Computed values

## calcite-type NiCO3, +1% biaxial strain in the (0001) plane, other dimensions held
r²SCAN results
largest spin moment on one atom: 1.688 μB
energy relative to the unstrained cell: 1.967 meV/atom
mean in-plane stress, positive in tension: 4.018 GPa
lab value: NiCO3 (R-3c): ordered moment = 1.9 μB (for Ni, at 4.5 K, by neutron diffraction, on a powder)

## ordered Sn0.0625Si0.4375Ge0.5 in P-4m2, at 4 GPa
PET-OMat-S (machine-learned potential) results
volume: 21.7 Å³ per atom

## CdSnO2 in P4/nmm
LDA results
hole mass (harmonic mean over directions): 0.872 m_e

## Li4PCl in R-3m, +2% biaxial strain in the (0001) plane, other dimensions held
r²SCAN0 results
calculated smallest direct gap: 2.406 eV

## BaFe2Cr2O8 in R-3
r²SCAN results
largest spin moment on one atom: 4.030 μB

## Zr5C2N3 in C2/m, +1.8% shear strain between [010] and [100]
GGA-PBE results
density of states within about 0.2 eV of the Fermi level: 0.253 states/eV per atom
energy relative to the unstrained cell: 2.362 meV/atom
shear stress: 3.358 GPa

## L10 NiCu
MEAM (force field) results
volume: 11.4 Å³ per atom

## ordered WS1.5Se0.5 in R3m
r²SCAN+rVV10 results
calculated smallest direct gap: 1.571 eV

## MgZnO2 in Cm, +0.75% uniaxial strain along [100]
GGA-PBE results
volume: 12.3 Å³ per atom

## Li6CuZn in P-6m2
LDA results
energy of formation: 0.01 eV per atom

## Cu
GGA-PBE results
density of states within about 0.2 eV of the Fermi level: 0.300 states/eV per atom
mean Fermi velocity: 10.88 10⁵ m/s

## Sn5GeSi2 in Cm
r²SCAN results
volume: 29.5 Å³ per atom

## Al2AsSb in P3m1, -1% biaxial strain in the (0001) plane
GGA-PBEsol results
lowest optical phonon at the zone centre (negative if imaginary): 51.41 cm⁻¹

## Na4FeO3 in Cc, +2% uniaxial strain along [001]
r²SCAN results
net moment: 0.50 μB per atom

## ZrMoN2 in P-3m1
r²SCAN results
volume: 11.1 Å³ per atom

## ordered PtGe0.125Si0.875 in Pm, -2.25% biaxial strain in the (010) plane
PET-OMat-S (machine-learned potential) results
energy relative to the unstrained cell: 9.917 meV/atom
mean in-plane stress, positive in tension: -4.670 GPa

## KLiTa2O6 in R3, at 3 GPa
HSE06@PBE results
calculated band gap: 4.82 eV

## ZnAl2O4 in I4/mmm
SCAN results
density of states within about 0.2 eV of the Fermi level: 0.084 states/eV per atom

## IrCo2 in Immm, +1.5% biaxial strain in the (010) plane
PET-OMat-S (machine-learned potential) results
volume: 12.2 Å³ per atom

## GaAl4As4Sb in R3m, -2.4% biaxial strain in the (0001) plane, other dimensions held
GGA-PBE results
remark: doubtful: the gap is so narrow that the bands may be inverted
mean electron mass: 0.09 electron masses

## Ti4CoAl7 in Imm2
MACE-MPA-0 (machine-learned potential) results
volume: 15.3 Å³ per atom

## TiNbSi2 in Cmmm, +2.4% biaxial strain in the (001) plane
GGA-PBE results
volume: 15.8 Å³ per atom

## Cs4Mn3CoF12 in R-3m
r²SCAN results
net moment: 0.10 μB per atom

## wurtzite Si0.5Ge0.5
GGA-PBE results
bulk modulus: 75 GPa

## HfTaMn4 in P63/mmc
GGA-PBE results
lattice constant a: 4.841 Å
lattice constant c: 15.97 Å

## Zr3TaS8 in P2/m
PBE+D3(BJ) results
energy of formation: -1.54 eV per atom

## SrPbCuO3 in Imm2, at 2.5 GPa
GGA-PBEsol results
volume: 14.2 Å³ per atom

## Zr2CSi in Pmmn
LDA results
remark: doubtful: it includes the strain energy of another functional's geometry
energy of formation: -0.73 eV per atom

## ordered Al1.5Ga0.5O3 in Cm, -4.5% biaxial strain in the (010) plane, other dimensions held
LDA results
remark: doubtful
hole mass (harmonic mean over directions): 3.162 m_e

## SrAl2Si2 in P-3m1, -1.5% biaxial strain in the (0001) plane
PET-MAD-S 1.6 (machine-learned potential) results
volume: 22.3 Å³ per atom

## ZnPbPAs in R3m, on the lattice of ZnSnPAs
GGA-PBE results
density of states within about 0.2 eV of the Fermi level: 0.158 states/eV per atom
mean Fermi velocity: 4.885 10⁵ m/s

## ordered Sn0.5Si0.5O2 in Cmmm, on the lattice of SnGeO4
GLLB-SC results
calculated smallest direct gap: 3.318 eV